First-principles data

CrMnSTe [P3m1] was studied in SevenNet-l3i5 (machine-learned potential), where its average volume per atom equals 18.7 Å³/atom.

Within DFT (PBEsol), Pt3NiAl4 [R3] (+1% biaxial strain in the (0001) plane) is found to have an average volume per atom of 14.0 Å³/atom.

Within DFT (r2SCAN), YSc2InN4 [Pmm2] (+1% biaxial strain in the (001) plane) is found to have an average volume per atom of 12.8 Å³/atom.

Ag2Au2PF [P4mm] (at 10 GPa) was studied in CHGNet 0.3.0 (machine-learned potential), where its average volume per atom equals 15.9 Å³/atom.

In3AsSb2 [Imm2] (+1.5% biaxial strain in the (001) plane) was studied in DFT (PBEsol), where its average volume per atom equals 32.8 Å³/atom.

Mg3ZnO4 [Pm-3m] (+1.2% uniaxial strain along [111]) was studied in DFT (PBEsol), where its average volume per atom equals 9.5 Å³/atom.

Pb2ZnTe3 [I4/mmm] (at 1 GPa) was studied in DFT (r2SCAN), where its average volume per atom equals 30.9 Å³/atom.

MoSi2C3 [P3m1] was studied in SevenNet-0 (machine-learned potential), where its average volume per atom equals 11.1 Å³/atom.

Within DFT (r2SCAN), Zr2Rh [I4/mcm] is found to have an average volume per atom of 19.9 Å³/atom.

Within rigid-ion Morse (force field), Sn3SiO8 [Cmmm] is found to have an average volume per atom of 11.0 Å³/atom.

TiAl3-type NbGa3 was studied in PET-MAD-S 1.6 (machine-learned potential), where its average volume per atom equals 15.7 Å³/atom. Experimentally, NbGa3 (I4/mmm) has a volume of 15.69 Å³/atom (diffraction).

Within r²SCAN+rVV10, wurtzite GaP is found to have an average volume per atom of 20.1 Å³/atom. In the lab, GaP (F-43m) shows a volume of 20.24 Å³/atom (diffraction).

Within MACE-MPA-0 (machine-learned potential), Zn4ZrP2As2 [P4/mmm] is found to have an average volume per atom of 20.2 Å³/atom.

Mg3MnO4 [C2/m] was studied in DFT (PBEsol), where its average volume per atom equals 9.7 Å³/atom.

Within CHGNet 0.3.0 (machine-learned potential), HfTaTi2O8 [Pmmm] (-0.5% biaxial strain in the (001) plane) is found to have an average volume per atom of 11.6 Å³/atom.

Within PBE+D3(BJ), VMoS2Se2 [P-6m2] is found to have an average volume per atom of 18.2 Å³/atom.